DFT results

DFT (PBEsol) gives Sc2In2GaN5 (space group Imm2) a hole mass (harmonic mean over directions) of 0.480 m_e.

GW (G0W0@PBE) gives C5 Si4 Sn1 (space group P3m1) a computed band gap of 1.54 eV.

SevenNet-0 (machine-learned potential) predicts that B1 Nb1 O4 (space group I4$_{1}$/amd) has a formation energy of -2.52 eV/atom.

PET-OMat-S (machine-learned potential) predicts that Ba3SrNb2O9 (space group P63/mmc) (+1.5% uniaxial strain along [1-100]) has an energy relative to the unstrained cell of 1.374 meV/atom and a uniaxial stress, positive in tension of 1.656 GPa.

WC predicts that B1 Pd5 (space group I4/mmm) (-1.2% uniaxial strain parallel to [110]) has a density of states within about 0.2 eV of the Fermi level of 0.726 states/eV per atom.

BLYP gives Ge1 Ti1 (space group Pm$\bar{3}$m) (remark: doubtful: the cell is unstable against strain in DFT) an elastic constant C11 of -43.19 GPa, an elastic constant C12 of 169.0 GPa and an elastic constant C44 of -136.0 GPa.

SevenNet-l3i5 (machine-learned potential) gives LaBiAl2O6 (space group P4/nbm) a formation energy of -2.68 eV/atom.

RPBE predicts that Ni1 Si4 Ti3 (space group Pm) has a volume of 14.6 Å³/atom.

PBE+D3(BJ) gives Cl1 I1 S1 Sn1 (space group Cm) (lattice fixed to that of SnSeClI) a density of states within about 0.4 eV of the Fermi level of 0.215 states/eV per atom.

r2SCAN meta-GGA predicts that hexagonal molybdenum phosphide (remark: without LO-TO splitting) has a highest zone-center phonon frequency of 408 cm-1. Experimentally, MoP (P-6m2) has a highest zone-centre phonon of 409 cm⁻¹ (single crystal, Raman at room temperature).

DFT (PBEsol) gives Cd3 Mg1 O8 Zn4 (space group P3m1) a lattice constant a of 6.719 Å, a lattice constant c of 5.485 Å, a density of 5.816 g/cm³, a mean distance to the nearest neighbour of 2.003 Å, a shortest distance from Zn to its first shell of neighbours of 1.954 Å and a longest distance from Zn to its first shell of neighbours of 2.040 Å.

DFT (PBEsol) gives Co2 Cu2 Ni1 (space group R3m) (-0.5% biaxial strain parallel to (0001)) a volume of 10.6 Å³/atom.

DFT (PBEsol) predicts that Al1 In2 N5 Sc2 (space group C2/m) (+0.75% uniaxial strain parallel to [010]) has a volume of 11.3 Å³/atom.

PET-OMat-S (machine-learned potential) gives C2 Si1 W1 (space group P3m1) an elastic constant C44 of 42.25 GPa.

r2SCAN meta-GGA gives Al1 N3 Sc1 Y1 (space group I4mm) a computed smallest direct gap of 0.987 eV.

DFT (PBEsol) predicts that Ge1 P2 Te4 (space group I$\bar{4}$m2) (P = 3 GPa) has a volume of 24.2 Å³/atom.